Calculated properties

Al2Se3 [Imm2, orthorhombic] | PET-MAD-S 1.6 (machine-learned potential) | cell volume per atom 25.3 Å^3/atom; vs experiment: Al2Se3 (Cc): volume = 24.63 Å³/atom (diffraction)
Hf2Se3Te [P3m1], -0.75% uniaxial strain along [1-100] | optB88-vdW | density of states within about 0.2 eV of the Fermi energy 0.190 states/eV per atom